Computed values

crystal & space group & system & functional & remark & result & lab value \\
\hline
YPS & C2, monoclinic & - & a learned potential, quasi-harmonic to first order, on a structure that the potential relaxed and DFT didn't & - & average linear thermal expansion coefficient at 300 K (machine-learning potential) 6.8 10⁻⁶/K; mean linear thermal expansion coefficient from 300 to 1000 K predicted by a machine-learning potential 8.0 10⁻⁶/K; average Grüneisen parameter at 300 K from a machine-learning potential 0.98; (∂P/∂T)_V at 300 K from a machine-learned interatomic potential 2.24 MPa/K & Y2Si2O7 (C2/m): linear thermal expansion coefficient = 4 10⁻⁶/K (powder, 293.15 to 1473.15 K, high-temperature X-ray diffraction) \\
La$_{3}$IrO$_{6}$ & R$\bar{3}$, rhombohedral & (0001) facet & r2SCAN & - & surface energy γ 1.02 J m-2 & - \\
Hf$_{2}$BN & P6$_{3}$/mmc, hexagonal & (10$\bar{1}$3) facet & r2SCAN & - & surface energy γ 2.47 J m-2 & - \\
SmWN$_{3}$ & Pna2$_{1}$, orthorhombic & - & HSE06 & - & mass density 10.16 g/cm^3; E$_{compound}$ − E$_{competing}$ phases -26 meV per atom & - \\
PtGaSe$_{3}$ & P$\bar{3}$m1, trigonal & - & rev-vdW-DF2 & - & mean atomic volume 23.4 A^3/atom & - \\
Sr$_{3}$IrO$_{6}$ & R$\bar{3}$, rhombohedral & - & r²SCAN+rVV10 & with most of the surface rearranged & area-weighted mean surface energy from the Wulff construction 0.98 J m-2; Wulff area fraction of the main facet family 55 %; flatness of the crystal's equilibrium form 1; Wulff shape elongation 1.16; Wulff shape sphericity Ψ 0.93; formation energy of a 5 nm nanoparticle -2.184 eV atom⁻¹ & - \\
Ce$_{5}$Si$_{4}$ & P6/mmm, hexagonal & - & r2SCAN & - & mass density 6.08 g/cm^3; E$_{compound}$ − E$_{competing}$ phases 29 meV per atom; cohesive energy of the solid 4.96 eV atom⁻¹; total DOS at the Fermi energy 1.33 per eV per atom & Ce5Si4 (P41212): density = 5.707 g/cm³ (X-ray) \\
FeNi$_{4}$Cd & F$\bar{4}$3m, cubic & - & r2SCAN & - & mass density 8.99 g/cm^3; E$_{compound}$ − E$_{competing}$ phases 178 meV per atom; cohesive energy of the solid 3.97 eV atom⁻¹; total DOS at the Fermi energy 0.76 per eV per atom & - \\
NaInGeSe4 & P21 & - & r²SCAN+rVV10 & - & net spin moment 0.00 μB/atom & - \\
NiW$_{4}$S$_{8}$ & P$\bar{3}$m1, trigonal & - & r2SCAN & - & compression modulus 52 GPa & - \\
Hf$_{2}$ZrAlN & Cmcm, orthorhombic & (010) facet & r2SCAN & - & surface energy γ 2.24 J m-2 & - \\
RaBaGaTaO$_{6}$ & F$\bar{4}$3m, cubic & (110) facet & r2SCAN & - & E$_{vac}$ − E$_{VBM}$ 5.95 eV & - \\
CsRu$_{2}$Au$_{2}$Ga$_{4}$ & I4/mmm, tetragonal & - & r²SCAN+rVV10 & - & mean atomic volume 20.6 A^3/atom & - \\
ordered Sn$_{0.5}$Si$_{0.5}$I$_{4}$ & P2$_{1}$3, cubic & - & r²SCAN+rVV10 & - & formation enthalpy -0.40 eV atom⁻¹ & - \\
Al2Ge2Te5 & P-3m1 & - & r²SCAN+D4 & - & net spin moment 0.00 μB/atom & - \\
alpha-sodium ferrite & - & - & PBE0 & - & mean atomic volume 10.6 A^3/atom & NaFeO2 (Pna21): volume = 13.60 Å³/atom (diffraction) \\